KCa3Nb4O12 in Im-3 was studied in r²SCAN, where its volume per atom equals 12 Å^3/atom. Al3CrZr24N32 in Pm-3m (wavelength: 555, thickness: 200) was studied in r2SCAN, from the optical spectrum, where its free-carrier plasma energy equals 4.97 eV. triclinic In3Ga4AlSe12S8 in P1 was studied in r2SCAN+rVV10, where its formation energy per atom equals -0.5 eV/atom. monoclinic Si29C31 in Cm was studied in r²SCAN, where its compression modulus equals 230 GPa. orthorhombic Rb4Pd2PoSe2S in Pmm2 was studied in HSE06, where its calculated energy gap equals 1.0 eV. the trigonal Zr7B2N6(10-15) surface in P-3m1 was studied in r²SCAN, where its surface energy per unit area equals 1.7 J m-2. Within r²SCAN, D03 Fe3Co in Fm-3m is found to have a maximum local moment m_max of 2.87 μ_B, a net magnetization of 2.49 T, a modulus of the electron spin polarization P(EF) of 21 % and an E(lowest non-FM order) − E(FM) of 289 meV per magnetic atom. In the lab, Fe3Co (phase not stated) shows a saturation magnetisation of 2.504 T (298 K). orthorhombic OsTe2 in Pnma was studied in r²SCAN, where its G-modulus equals 73 GPa and its tensile modulus equals 183 GPa. The (211) surface of CsCl-type CaPd in Pm-3m was studied in r²SCAN, where its surface energy per unit area equals 0.8 J m-2. Within Boltzmann equation in PET-MAD, on a structure that the potential relaxed and DFT didn't, tetragonal AlTaO4 in I41md (temperature: 300) is found to have an orientationally averaged κph at T = 300 K from the BTE with MLIP force constants of 12.18 W/m·K, a κL along the highest-κL direction (BTE, MLIP, 300 K) of 14.53 W/m·K, a lowest directional lattice thermal conductivity at 300 K from the Boltzmann transport equation with a machine-learning interatomic potential of 11.00 W/m·K, a ratio of maximum to minimum directional lattice thermal conductivity at 300 K from the Boltzmann transport equation with a machine learning interatomic potential of 1.32, a κL,avg (300 K, isotopically pure, BTE, MLIP) of 12.18 W/m·K and a mean frequency-normalised phonon linewidth at 300 K from MLIP-based Boltzmann transport of 1.78 %. When AlTaO4 (C2/m) is measured, the thermal conductivity is 3.9 W/(m K) (polycrystal, 94.5% dense, 298 K, laser flash with DSC heat capacity). Within r²SCAN, tetragonal MgAs2 in I4122 (temperature: 300) is found to have a lattice thermal conductivity along the most conductive direction at 300 K (BTE, r2SCAN) of 9.39 W/m·K, a directionally averaged lattice thermal conductivity κl at 300 K for a monoisotopic composition (Peierls–Boltzmann equation, r2SCAN) of 7.41 W/m·K, a four-phonon (4ph) share of scattering among the phonons responsible for heat transport at 300 K from the Peierls–Boltzmann equation in r2SCAN of 8.0 %, a phonon mean free path at 50% cumulative lattice thermal conductivity at 300 K (BTE, r2SCAN) of 70.6 nm, a phononic thermal conductivity κph parallel to the crystallographic a axis at 300 K from the BTE at the r2SCAN level of 6.31 W/m·K and a b-axis κl at T = 300 K obtained by solving the BTE with the r²SCAN functional of 6.31 W/m·K. GeSi2H4 in P21/c was studied in r²SCAN, where its net spin moment equals 0.0 Bohr magnetons per atom. Mg3WO6 in R3 was studied in r2SCAN+U, where its G-modulus equals 85 GPa and its tensile modulus equals 216 GPa. Within r²SCAN, KNa5AlAs3 in P21/c is found to have a calculated density of 2.67 g/cm^3, an energy above the convex hull of competing phases of 52 meV atom⁻¹ and an atomisation energy per atom of 2.43 eV/atom. Ca3Au4 in R-3 was studied in r²SCAN, where its G-modulus equals 18 GPa and its tensile modulus equals 49 GPa. Within r2SCAN+rVV10, tetragonal Ag2Sn2Ge3P6 in I-42m (temperature: 300) (remark: without scattering by electrons) is found to have a lattice thermal conductivity along the most conductive direction at 300 K (BTE, r2SCAN) of 1.70 W/m·K, a directionally averaged lattice thermal conductivity κl at 300 K for a monoisotopic composition (Peierls–Boltzmann equation, r2SCAN) of 1.61 W/m·K, a phononic thermal conductivity κph parallel to the crystallographic a axis at 300 K from the BTE at the r2SCAN level of 1.54 W/m·K, a b-axis κl at T = 300 K obtained by solving the BTE with the r²SCAN functional of 1.54 W/m·K and a κph ∥ c (300 K, BTE, r2SCAN) of 1.70 W/m·K. Within PBEsol, the Ti2SnC MAX phase(0001) surface in P63/mmc is found to have a surface energy per unit area of 1.9 J m-2. Within r2SCAN+U, tetragonal CrRhMoO6 in P42nm is found to have a G-modulus of 93 GPa and a tensile modulus of 246 GPa. tetragonal Mg3GeSe4 in P4/nmm was studied in r2SCAN+rVV10, where its net spin moment equals 0.0 Bohr magnetons per atom. Within r2SCAN+rVV10, Ge2Te3 in R-3 is found to have a formation energy per atom of 0.0 eV/atom. Within HSE06+D3, BaGeAs2 in C2/c is found to have a formation energy per atom of -0.7 eV/atom. Within r²SCAN, rhombohedral Zn2Ga4O7F in R3m is found to have a net spin moment of 0.0 Bohr magnetons per atom. orthorhombic Ti5B4C3 in Cmmm was studied in r²SCAN, where its net spin moment equals 0.0 Bohr magnetons per atom. the cubic Hg3CdTe4(310) surface in P-43m was studied in r2SCAN+rVV10, where its surface energy per unit area equals 0.3 J m-2. the tetragonal BeGa2O4(321) surface in I-42d was studied in r²SCAN (remark: may be polar), where its surface energy per unit area equals 1.7 J m-2. trigonal Cd3InAsS3 in P3m1 was studied in r2SCAN+rVV10, where its net spin moment equals 0.0 Bohr magnetons per atom. Within r2SCAN+DMFT at 600 K with a fixed double counting, paramagnetic, with an assumed rate for phonons, cubic V3O4 in Fd-3m (double counting: fixed, bands: r2scan, kelvin: 600) is found to have a DMFT-calculated dc resistivity in the PM phase at 600 K of 687 μΩ·cm and a Seebeck coefficient S of the paramagnetic phase at T = 600 K from DMFT of 57 μV/K. Within TASK, tetragonal BaAu2O4 in I41/a is found to have a calculated energy gap of 1.9 eV. Within r²SCAN, orthorhombic Ge3O3N2 in Cmc21 is found to have a compression modulus of 68 GPa. Within PBE0, kyanite (Al2SiO5) is found to have a calculated energy gap of 8.5 eV. In experiments on it, the band gap is 9.4 eV (kyanite, 300 K, normal-incidence specular reflectance). The (10-1) surface of Sc2WC3 in C2/m was studied in r²SCAN, where its surface energy per unit area equals 1.4 J m-2. Within derived from G0W0@r2SCAN, trigonal HgTc2O8 in P-3 is found to have a calculated smallest direct gap from G₀W₀, neglecting the electron–hole interaction of 4.50 eV.